MgZn2P2 (space group P-3m1) by MACE-MPA-0 (machine-learned potential) -> volume 18 Å³ per atom
Cu2ZnGeSe4 (space group Fmm2) by MACE-MPA-0 (machine-learned potential) -> volume 23 Å³ per atom; vs lab value: Cu2ZnGeSe4 (I-42m): volume = 21.73 Å³/atom (diffraction)
ordered Sn0.5Ge0.5Te (space group R3m) by r2SCAN+rVV10 -> volume 31 Å³ per atom
cobalt indium tin antimonide Co2In2SnSb (space group Cm) by PBEsol -> volume 19 Å³ per atom